Calculated properties

r2SCAN+rVV10 run on WC-type MoN [P-6m2] finished: mean atomic volume = 10 Å³ per atom [experiment: MoN (P63mc): volume 10.01 Å³/atom (diffraction)]